Calculated properties

LDA predicts that orthorhombic PtSi (remark: doubtful: it includes the strain energy of another functional's geometry) has an enthalpy of formation of -0.7 eV per atom. In the lab, it shows a formation enthalpy of -120 kJ/mol (298.15 K).

SCAN predicts that In3GaH12 (R-3m) (remark: doubtful: it includes the strain energy of another functional's geometry) has an enthalpy of formation of 0.3 eV per atom.

LDA gives Pb2TiNbO6 (P4/mmm, no. 123) an enthalpy of formation of -2.5 eV per atom.

MACE-MPA-0 (machine-learned potential) predicts that PbGe9 (R3m, no. 160) has an enthalpy of formation of 0.1 eV per atom.

PBE predicts that GaVC2 (R3m, no. 160) (remark: doubtful) has an enthalpy of formation of 0.4 eV per atom.

PET-OMat-S (machine-learned potential) gives GdMn2 (F-43m, no. 216) (remark: not the ground state) an enthalpy of formation of 0.1 eV per atom.

PBE+D3(BJ) predicts that FeSbS4 (P-6m2) has an enthalpy of formation of -0.1 eV per atom.

PBE gives Mg4ZnO5 (I4/m) an enthalpy of formation of -2.4 eV per atom.